Calculated properties

DFT (r2SCAN) run on SnGeSi4 (Cm), +1.6% axial strain in the [100] direction finished: lattice parameter a = 11.31 Å, b-axis length = 3.973 Å, c-axis length = 13.21 Å, crystal density = 3.397 g/cm3, mean nearest-neighbour distance = 2.407 Å, shortest center-to-vertex distance in the Si coordination polyhedron = 2.338 Å
DFT (PBE) run on Ti2SiGe (Pmmm), +3% biaxial strain in the (001) plane finished: lattice parameter a = 3.776 Å, b-axis length = 3.905 Å, c-axis length = 4.243 Å, crystal density = 5.214 g/cm3, mean nearest-neighbour distance = 2.716 Å, shortest center-to-vertex distance in the Ti coordination polyhedron = 2.716 Å
hybrid DFT (HSE06) run on GaHfN2F (P-6m2) finished: calculated VBM–CBM gap = 2.9 eV
PET-MAD-S 1.6 (machine-learned potential) run on NaIn5S8 (F-43m) (remark: without LO-TO splitting) finished: top zone-centre optical mode = 362 cm-1
PET-MAD-S 1.6 (machine-learned potential) run on InGaO3 (R32) finished: volume = 11 Å³ per atom; vs measured: InGaO3 (P63/mmc): volume = 11.42 Å³/atom (diffraction)
DFT (PBEsol) run on LaYAl2O6 (R32) finished: volume = 11 Å³ per atom
DFT (PBE) run on GeC2O6 (C222) (remark: doubtful) finished: hole effective mass mh* harmonically averaged over directions = 2.386 m0
WC run on NaVO2 (C2/m), under biaxial strain of +2.4% in the (100) plane finished: magnetic moment = 0.0 μ_B/atom